ordered Sc0.75Al0.25N (Cmmm, #65) was studied in MACE-MPA-0+D3(BJ) (machine-learned potential), where its cell volume per atom equals 10.5 Å³/atom.
BiSbSe2Te (C2/m, #12) (-2% uniaxial strain along [001]) was studied in PET-OMAD-S+D3(BJ) (machine-learned potential), where its cell volume per atom equals 27.1 Å³/atom.
Bi2O6W (Aea2, #41) was studied in LDA, where its cell volume per atom equals 13.3 Å³/atom. As measured, Bi2O6W (Pca21) has a volume of 13.53 Å³/atom (296 K, diffraction).
Within SevenNet-l3i5 (machine-learned potential), NiSbYb (F-43m, #216) (-1.2% biaxial strain in the (001) plane) is found to have a cell volume per atom of 21.3 Å³/atom. As measured, unstrained NiSbYb (F-43m) has a volume of 20.23 Å³/atom (diffraction).
HfOS (P213, #198) (-0.75% biaxial strain in the (001) plane) was studied in PET-MAD-S 1.6+D3(BJ) (machine-learned potential), where its cell volume per atom equals 15.0 Å³/atom.
Within r²SCAN, LaPbAlTiO6 (F-43m) is found to have a cell volume per atom of 11.5 Å³/atom.
Within PET-OMat-S (machine-learned potential), BaSrMgTeO6 (F-43m) is found to have a cell volume per atom of 13.5 Å³/atom.
La4Y2O9 (C2/m) (+0.8% biaxial strain in the (001) plane) was studied in LDA, where its cell volume per atom equals 15.0 Å³/atom.
Within PET-MAD-S 1.6 (machine-learned potential), Nb2Ru9Ta (P4/mmm, #123) (-2.4% uniaxial strain along [110]) is found to have a cell volume per atom of 14.4 Å³/atom.
Within LDA, C3Ga3Sc (P-6m2, #187) is found to have a cell volume per atom of 13.4 Å³/atom.
Within PBE, rock-salt HfN (Fm-3m, #225) (+1.5% biaxial strain in the (001) plane) is found to have a cell volume per atom of 12.0 Å³/atom. Experimentally, unstrained HfN (Fm-3m) has a volume of 11.53 Å³/atom (diffraction).
H2O (P42nm, #102) was studied in r2SCAN+D3(BJ) (remark: doubtful), where its cell volume per atom equals 5.9 Å³/atom. When H2O (R-3) is measured, the volume is 8.45 Å³/atom (diffraction).
Within PET-MAD-S 1.6 (machine-learned potential), GaInO4Zn (R3m, #160) (+0.8% biaxial strain in the (0001) plane) is found to have a cell volume per atom of 11.7 Å³/atom.
Within PBEsol, orthorhombic Ca2Si (-3% uniaxial strain along [010]) is found to have a cell volume per atom of 26.4 Å³/atom.
Within PBE, PdAuSn8 (C222) (-2% biaxial strain in the (001) plane) is found to have a cell volume per atom of 24.8 Å³/atom.
Within LDA, FeNbO4 (Cmmm, #65) (spins alternating (001) planes) is found to have a cell volume per atom of 10.6 Å³/atom. Measurements on FeNbO4 (P2/c) find a volume of 10.82 Å³/atom (diffraction).
HfO9Pb3Ti2 (P-3m1, #164) (-2% biaxial strain in the (10-10) plane) was studied in MACE-MPA-0 (machine-learned potential), where its cell volume per atom equals 12.9 Å³/atom.
Within PET-OMat-S (machine-learned potential), Br4Na2Zn (Pnma, #62) is found to have a cell volume per atom of 31.4 Å³/atom. Measurements on it find a volume of 29.81 Å³/atom (diffraction).
Co2CrP2Re (Pmn21, #31) was studied in PET-OMat-S (machine-learned potential), where its cell volume per atom equals 11.5 Å³/atom.
HfO4Sn (R-3m, #166) was studied in PBE, where its cell volume per atom equals 11.3 Å³/atom.
Within PET-OMAD-S (machine-learned potential), GeO5Y2 (C2/c, #15) (+0.8% biaxial strain in the (001) plane) is found to have a cell volume per atom of 14.1 Å³/atom. When unstrained GeO5Y2 (C2/c) is measured, the volume is 14.09 Å³/atom (300 K, diffraction).
NiAs-type MnTe (spins alternating (0001) planes) was studied in PBE, where its cell volume per atom equals 23.5 Å³/atom. Measurements on MnTe (P63/mmc) find a volume of 25.08 Å³/atom (diffraction).
Within PBE, AlInO6Zn3 (R3m, #160) (-2% biaxial strain in the (0001) plane) is found to have a cell volume per atom of 11.7 Å³/atom.
CoNiSi4 (R-3m, #166) (+1% biaxial strain in the (10-10) plane) was studied in PBEsol, where its cell volume per atom equals 12.8 Å³/atom.
fluorite-type Al2Pt (Fm-3m, #225) (+1% biaxial strain in the (001) plane) was studied in MEAM (force field), where its cell volume per atom equals 17.5 Å³/atom. When unstrained Al2Pt (Fm-3m) is measured, the volume is 17.20 Å³/atom (diffraction).
Within PBEsol, AsKMg (P63mc, #186) is found to have a cell volume per atom of 32.4 Å³/atom.
hcp Ag was studied in r2SCAN+rVV10, where its cell volume per atom equals 17.1 Å³/atom. When it is measured, the volume is 17.81 Å³/atom (diffraction).
Within PBEsol, Ga3PAs2 (P3m1) is found to have a cell volume per atom of 21.8 Å³/atom.
Within PET-MAD-S 1.6 (machine-learned potential), CdCs2F6Pb (Fm-3m, #225) is found to have a cell volume per atom of 20.0 Å³/atom.
FeO6Ta2 (P42/mnm, #136) was studied in PBE+U, where its cell volume per atom equals 12.0 Å³/atom. Experimentally, it has a volume of 11.58 Å³/atom (diffraction).
Within PBEsol, B2 MgY (Pm-3m, #221) is found to have a cell volume per atom of 26.5 Å³/atom. In the lab, MgY (Pm-3m) shows a volume of 27.20 Å³/atom (diffraction).
Within PBE, BCo4Sr (Pnma, #62) is found to have a cell volume per atom of 13.5 Å³/atom.